First-principles data

formula	space group	system	method	remark	ω_max(Γ) [cm⁻¹]	expt.
GaCu2Zn	P4/mmm	-	SevenNet-l3i5 (machine-learned potential)	without LO-TO splitting	198	-
cubic gallium phosphide	-	-	DFT (PBE)	without LO-TO splitting	343	highest zone-centre phonon = 367.3 cm⁻¹ (zinc blende, 300 K, Raman scattering)
α-titanium	P6_3/mmc, No. 194	-	PET-OMat-S (machine-learned potential)	without LO-TO splitting	241	-
As1 F1 Li1 N1	R3m, No. 160	-	PBE+D3(BJ)	without LO-TO splitting	614	-
O6 Pb1 Sr1 Ti2	Fm-3m, No. 225	-	PW91	without LO-TO splitting	805	-
Ga4 N2 P1 Sb1	I-42m, No. 121	-	PBE+D3(BJ)	without LO-TO splitting	451	-
BiCl3 (bismuth chloride)	-	2D form	PET-MAD-S 1.6 (machine-learned potential)	without LO-TO splitting	248	-
Ga1 In1 Se2	I222, No. 23	-	RPBE	without LO-TO splitting	233	-
In3AsSb2	Imm2	-0.75% uniaxial strain along [100]	MACE-MPA-0 (machine-learned potential)	without LO-TO splitting	198	-
C1 In2 S1	P3m1, No. 156	(0001) in-plane biaxial strain of +2%, no out-of-plane cell relaxation	DFT (PBEsol)	without LO-TO splitting	518	-
S1 Se1 Sn2	-	2D form	PET-OMat-S (machine-learned potential)	without LO-TO splitting	269	-
Ag1 Cu2 Pt1	P2, No. 3	-	EAM (force field)	without LO-TO splitting	248	-